Simulation summary

When TiNbPt6 [P4/mmm] is calculated with OFR2, the V/N is 15.2 A^3/atom.

We ran r2SCAN meta-GGA on Ga4BiSb3 [P-43m] and found that its V/N is 29.6 A^3/atom.

When orthorhombic Al2GaSb3 [Imm2] is calculated with GGA-PBEsol, the V/N is 29.1 A^3/atom.

We ran optB86b-vdW on PdSe2 [Pbca] (+1% uniaxial strain along [100]) and found that its V/N is 20.1 A^3/atom. When unstrained PdSe2 (Pbca) is measured, the volume is 21.20 Å³/atom (diffraction).

When cubic InCu2Ca [Fm-3m] is calculated with r2SCAN meta-GGA, the V/N is 18.3 A^3/atom.

When tetragonal LaOBr [P4/nmm] (at 1 GPa) is calculated with r2SCAN+D3(BJ)-ATM, the V/N is 21.0 A^3/atom. Measurements on LaOBr (P4/nmm) at ambient pressure find a volume of 21.31 Å³/atom (diffraction).

We ran N12 on hexagonal InNiBa [P6_3/mmc] and found that its V/N is 27.6 A^3/atom.

We ran r2SCAN+SOC on hexagonal CoB2 [P6_3/mmc] and found that its V/N is 7.6 A^3/atom.

When tetragonal CuTaHf [I4mm] is calculated with PET-MAD-S 1.6 (machine-learned potential), the V/N is 17.3 A^3/atom.

We ran MACE-MPA-0 (machine-learned potential) on cubic CrGe [P2_13] (+1% (001) biaxial strain) and found that its V/N is 13.9 A^3/atom.

When Lu2Ge2O7 [C2/m] is calculated with MACE-MPA-0 (machine-learned potential), the V/N is 13.7 A^3/atom. Experiment gives Lu2Ge2O7 (P41212) a volume of 12.43 Å³/atom (diffraction).

When tetragonal Ir3VTi4 [I4/mmm] is calculated with PET-OMat-S (machine-learned potential), the V/N is 14.9 A^3/atom.

We ran GGA-PBEsol on cubic perovskite CsYbCl3 [Pm-3m] (remark: doubtful) and found that its V/N is 29.6 A^3/atom.

When orthorhombic CuSrBaLiO4 [Pmmm] is calculated with r2SCAN+rVV10, the V/N is 14.0 A^3/atom.

We ran DFT-LDA on Y3MoRu4 [P4/mmm] and found that its V/N is 17.3 A^3/atom.

We ran AM05 on ScTiCu4GaAl [P4/mmm] and found that its V/N is 13.7 A^3/atom.

We ran rev-vdW-DF2 on monoclinic ordered Hf0.25Zr0.5Ti0.25O2 [Pm] and found that its V/N is 20.1 A^3/atom.

We ran optPBE-vdW on trigonal Al2GaIn3N6 [P3m1] (+2.4% (0001) biaxial strain) and found that its V/N is 14.0 A^3/atom.

When Mg3GeC2N6 [C2/m] is calculated with r2SCAN meta-GGA, the V/N is 11.7 A^3/atom.

When triclinic Mg6Se2TeS3 [P1] is calculated with r2SCAN meta-GGA, the V/N is 25.5 A^3/atom.

We ran r2SCAN meta-GGA on KLiPdCl6 [P312] and found that its V/N is 26.7 A^3/atom.

When rhombohedral Al3Pt4La [R-3m] is calculated with GGA-PBEsol, the V/N is 17.4 A^3/atom.

We ran revTPSS on tetragonal SnHfO4 [I4_1/amd] and found that its V/N is 13.1 A^3/atom.

When rhombohedral CSi7 [R3] is calculated with GFN1-xTB (tight binding), the V/N is 17.3 A^3/atom.